First-principles data

* C6H8Al2O4 (P-1, no. 2), at 4.5 GPa: LC-ωPBE computed smallest direct gap 9.493 eV
* β-NaFeO2-type ZnGeN2, +2% uniaxial strain along [001], other dimensions held: r²SCAN mean electron effective mass 0.18 electron masses
* Cu5NiIr (Cm, no. 8): HSE06 computed band gap 0.00 eV
* Cr2NpGe2 (I4/mmm, no. 139): rMS-RPBEl volume 17.6 Å³ per atom
* Au2Cu2AgNi3 (R3m, no. 160): LDA density of states within about 0.2 eV of the Fermi level 0.861 states/eV per atom
* NiPt3Fe4 (C2/m, no. 12): EAM (force field) lowest optical phonon at the zone centre (negative if imaginary) 70.26 cm⁻¹
* BiSn2Cu6Ni3 (P3m1, no. 156): SevenNet-l3i5 (machine-learned potential) elastic constant C11 155.7 GPa, elastic constant C12 113.3 GPa, elastic constant C13 89.06 GPa, elastic constant C33 101.5 GPa, elastic constant C44 8.25 GPa
* Sn8GePb7 (P-4, no. 81), at 0.5 GPa: GGA-PBEsol density of states within about 0.4 eV of the Fermi level 0.199 states/eV per atom
* InGaO3 (P2/m, no. 10): GGA-PBEsol mean electron effective mass 0.23 electron masses
* SnInCu (F-43m, no. 216): LDA bulk modulus 78 GPa
* spinel Cr2CuSe4, -2.25% uniaxial strain along [111]: GGA-PBEsol lattice constant a 10.20 Å, density 6.055 g/cm³, mean distance to the nearest neighbour 2.376 Å, shortest distance from Cr to its first shell of neighbours 2.477 Å, longest distance from Cr to its first shell of neighbours 2.482 Å, mean transverse strain 0.766 % [lab value: unstrained Cr2CuSe4 (Fd-3m): a = 10.335 Å (powder, X-ray diffraction); unstrained Cr2CuSe4 (spinel, Fd-3m): density 5.818 g/cm³ (ceramic, X-ray density)]
* Sn2MgSe3 (C2/m, no. 12), Imm2 order: GGA-PBEsol energy relative to the Immm order 0.001 meV/atom
* Al3BNP3 (Cm), -1% biaxial strain in the (010) plane: mBEEF computed smallest direct gap 0.849 eV
* GaNi2Ca (P6_3/mmc, no. 194): HSE06 density of states within about 0.2 eV of the Fermi level 0.469 states/eV per atom
* ordered Mo0.25W0.75Rh2 (Cm, no. 8), Imm2 order: MACE-MPA-0 (machine-learned potential) volume 14.6 Å³ per atom
* Zn2Cu9 (C2/m, no. 12): HSE06 computed band gap 0.00 eV